First-principles data

Calculations on SrAu2 intermetallic [P6/mmm, no. 191] (-1% biaxial strain in the (0001) plane) with PBE+D3(BJ) yield a volume of 24.7 Å³/atom. In the lab, unstrained SrAu2 (Imma) shows a volume of 24.15 Å³/atom (diffraction).
With MACE-MPA-0 (machine-learned potential), we obtain for SrAl2ZrO6 [Imm2] a volume of 10.7 Å³/atom.
Calculations on Ga6PAs2Sb3 [P3m1] with r²SCAN yield a volume of 25.3 Å³/atom.
With SevenNet-0 (machine-learned potential), we obtain for WN2 (tungsten nitride) [P-6m2, no. 187] (+2% uniaxial strain along [1-100]) a volume of 9.8 Å³/atom. In the lab, unstrained WN2 (R-3m) shows a volume of 13.18 Å³/atom (diffraction).
Calculations on wurtzite CdS (-0.8% uniaxial strain along [11-20]) with PBEsol yield a volume of 24.8 Å³/atom. In the lab, unstrained CdS (P63mc) shows a volume of 25.12 Å³/atom (diffraction).
Calculations on nickeline (NiAs) [P6_3/mmc, no. 194] with PBE yield a volume of 14.5 Å³/atom. Experimentally, NiAs (P63/mmc) has a volume of 14.07 Å³/atom (diffraction).
With PBEsol, we obtain for NbCoB [P-62m] a volume of 10.7 Å³/atom.
With SevenNet-0 (machine-learned potential), we obtain for MnPtGa [P63/mmc] (-1.6% biaxial strain in the (0001) plane) a volume of 14.9 Å³/atom. Measurements on unstrained MnPtGa (P63/mmc) find a volume of 15.08 Å³/atom (diffraction).
Calculations on ordered W0.5Mo0.5O3 [P2_1, no. 4] (-1.5% uniaxial strain along [010]) with PBEsol yield a volume of 13.8 Å³/atom.
Calculations on Ag9In2Bi intermetallic [P2/m, no. 10] with PBEsol yield a volume of 18.4 Å³/atom.
Calculations on NbO (niobium oxide) [Pm-3m, no. 221] (-1% biaxial strain in the (001) plane) with PBEsol yield a volume of 12.1 Å³/atom. In experiments on unstrained NbO (Pm-3m), the volume is 12.44 Å³/atom (diffraction).
With SevenNet-l3i5 (machine-learned potential), we obtain for BaTiGe (barium titanium germanide) [P4/nmm, no. 129] a volume of 31.0 Å³/atom.
Calculations on CaZn3O4 (calcium zinc oxide) [Pmm2, no. 25] with PBEsol (remark: doubtful: it relaxed to a cell whose proportions differ from the given one's by over 8%) yield a volume of 13.0 Å³/atom.
Calculations on HfV3O8 (hafnium vanadium oxide) [Cm, no. 8] with PBEsol yield a volume of 11.9 Å³/atom.
With PET-OMat-S (machine-learned potential), we obtain for CeFeCoGe2 (cerium iron cobalt germanide) [I-4m2, no. 119] (-1% biaxial strain in the (001) plane) a volume of 16.3 Å³/atom.
With PBE, we obtain for SnGe7 [Pmm2] a volume of 25.4 Å³/atom.
With PBEsol, we obtain for Ti4CN3 [C2/m, no. 12] (+1.2% biaxial strain in the (001) plane) a volume of 9.6 Å³/atom.
With PBE, we obtain for PbSi4C3Ge2 [I-4m2, no. 119] a volume of 16.2 Å³/atom.
Calculations on InGaAlAs3 (indium gallium aluminum arsenide) [P3m1, no. 156] with MACE-MPA-0 (machine-learned potential) yield a volume of 25.4 Å³/atom.
With PBEsol, we obtain for wurtzite GaP (-1% biaxial strain in the (10-10) plane) a volume of 19.8 Å³/atom. In the lab, unstrained GaP (F-43m) shows a volume of 20.24 Å³/atom (diffraction).
With PBEsol, we obtain for CaCuO2 (calcium copper oxide) [P4/mmm, no. 123] a volume of 11.5 Å³/atom.
Calculations on Ta5MoC3N3 [P3m1, no. 156] with PET-OMat-S (machine-learned potential) yield a volume of 10.8 Å³/atom.
With r²SCAN, we obtain for Ga2NbSbO8 [Cm, no. 8] a volume of 12.4 Å³/atom.
Calculations on marcasite-type OsP2 [Pnnm] (-2% uniaxial strain along [100]) with PBEsol yield a volume of 14.4 Å³/atom. Experimentally, unstrained OsP2 (Pnnm) has a volume of 14.64 Å³/atom (diffraction).
Calculations on TiSnSe4 (titanium tin selenide) [P-3m1, no. 164] with rev-vdW-DF2 yield a volume of 24.0 Å³/atom.
With rev-vdW-DF2, we obtain for WMoSe2Te2 [P3m1, no. 156] (-0.75% uniaxial strain along [11-20]) a volume of 22.8 Å³/atom.
Calculations on TaW3O8 (tantalum tungsten oxide) [Pmmm, no. 47] (-2.25% biaxial strain in the (100) plane) with PET-OMAD-S (machine-learned potential) yield a volume of 10.9 Å³/atom.
With PBEsol, we obtain for ScNbMnCo [P4mm] a volume of 14.3 Å³/atom.
With GFN1-xTB (tight binding), we obtain for zinc-blende AlP [F-43m, no. 216] (+2.25% biaxial strain in the (001) plane) a volume of 22.0 Å³/atom.
With r2SCAN+D3(BJ), we obtain for trigonal Te a volume of 33.9 Å³/atom. Experimentally, it has a volume of 34.00 Å³/atom (diffraction).
Calculations on GaB5N3P3 [P-6m2] with rev-vdW-DF2 yield a volume of 13.2 Å³/atom.
With PBE+U, we obtain for Li4CrVO6 (lithium chromium vanadium oxide) [C2/c, no. 15] a volume of 8.8 Å³/atom.